Simulation summary

* chalcopyrite silver gallium disulfide (#122): HSE06+D3 (remark: without LO-TO splitting) highest zone-center phonon 383 cm-1 [expt.: highest zone-centre phonon = 368 cm⁻¹ (a transverse E mode)]